PBE run on manganese gallium phosphide (Mn3GaP) (Pm-3m) (remark: not the ground state; doubtful) finished: near-Fermi-level density of states (DOS, window half-width ≈ 0.2 eV) = 0.922 states/eV per atom
LDA run on TaReSSe3 (P3m1) finished: near-Fermi-level density of states (DOS, window half-width ≈ 0.2 eV) = 0.770 states/eV per atom, max. atomic spin moment m_s = 0.000 μB
LDA run on TaRuRhCo intermetallic (Pmmm), 7.5 GPa finished: near-Fermi-level density of states (DOS, window half-width ≈ 0.2 eV) = 0.926 states/eV per atom, average band velocity magnitude at E_F = 3.819 10⁵ m/s
PBEsol run on fcc Co finished: near-Fermi-level density of states (DOS, window half-width ≈ 0.2 eV) = 1.139 states/eV per atom, average band velocity magnitude at E_F = 3.754 10⁵ m/s, electron spin polarization in an energy window around E_F = -74.18 %, VRH shear modulus G = 114.6 GPa, aggregate Young's modulus Y (VRH) = 296.8 GPa, elastic stiffness c11 = 331.5 GPa; vs measured: Young's modulus 199.7 GPa (β (fcc), 298 K), C11 225 GPa (298 K); Co (P63/mmc): shear modulus 76.532 GPa
PBE run on hafnium tungsten platinum silicide (Hf2WPtSi4) (Pm) finished: near-Fermi-level density of states (DOS, window half-width ≈ 0.2 eV) = 0.371 states/eV per atom
PW91 run on Ti2Mo2CN (I-4m2) finished: near-Fermi-level density of states (DOS, window half-width ≈ 0.2 eV) = 0.826 states/eV per atom
PW91 run on Pd2GeBi (Cm), +1% uniaxial deformation along [100] finished: near-Fermi-level density of states (DOS, window half-width ≈ 0.2 eV) = 0.356 states/eV per atom
PBEsol run on C11b Hf2Cu, +2.4% strain along the [001] axis, no transverse cell relaxation finished: near-Fermi-level density of states (DOS, window half-width ≈ 0.2 eV) = 0.499 states/eV per atom, average band velocity magnitude at E_F = 4.066 10⁵ m/s, E_strained − E_unstrained = 5.362 meV per atom, tension-positive uniaxial stress = 4.113 GPa
r2SCAN run on MnRhB2P2 (Pm) finished: near-Fermi-level density of states (DOS, window half-width ≈ 0.2 eV) = 0.210 states/eV per atom, electron spin polarization in an energy window around E_F = 9.70 %, max. atomic spin moment m_s = 1.943 μB
r2SCAN run on TiCu2Al intermetallic (P4/mmm) finished: near-Fermi-level density of states (DOS, window half-width ≈ 0.2 eV) = 0.806 states/eV per atom, average band velocity magnitude at E_F = 3.500 10⁵ m/s, VRH shear modulus G = 54.22 GPa, aggregate Young's modulus Y (VRH) = 144.1 GPa, elastic stiffness c11 = 226.1 GPa, elastic stiffness c12 = 67.94 GPa
LDA run on manganese rhodium nitride (Mn3RhN) (Pm-3m) (remark: doubtful: a missing or small moment may come from starting with too little spin, or none) finished: near-Fermi-level density of states (DOS, window half-width ≈ 0.2 eV) = 1.255 states/eV per atom, VRH shear modulus G = 193.1 GPa, aggregate Young's modulus Y (VRH) = 487.2 GPa, elastic stiffness c11 = 669.7 GPa, elastic stiffness c12 = 176.0 GPa, elastic stiffness c44 = 163.7 GPa
r2SCAN run on delta-NbNi3, -1.2% (010) biaxial strain finished: near-Fermi-level density of states (DOS, window half-width ≈ 0.2 eV) = 0.628 states/eV per atom, E_strained − E_unstrained = 4.891 meV per atom, mean biaxial stress (tension positive) = -5.145 GPa
PBE+D3(BJ) run on hafnium tantalum tin sulfide (HfTaSnS6) (P3m1), 3 GPa finished: near-Fermi-level density of states (DOS, window half-width ≈ 0.2 eV) = 0.248 states/eV per atom
r2SCAN run on titanium bismuth iron oxide (TiBiFe2O6) (R3) finished: near-Fermi-level density of states (DOS, window half-width ≈ 0.2 eV) = 0.700 states/eV per atom, max. atomic spin moment m_s = 3.787 μB
PBE run on ScHfCo4 intermetallic (F-43m) finished: near-Fermi-level density of states (DOS, window half-width ≈ 0.2 eV) = 1.089 states/eV per atom
PBE run on bismuth ruthenium iron oxide (BiRuFe2O6) (R3), under +5.4% shear between [0001] and [1-100] finished: near-Fermi-level density of states (DOS, window half-width ≈ 0.2 eV) = 0.467 states/eV per atom, electron spin polarization in an energy window around E_F = -85.95 %, max. atomic spin moment m_s = 3.616 μB, E_strained − E_unstrained = 2.169 meV per atom, stress in shear = 1.600 GPa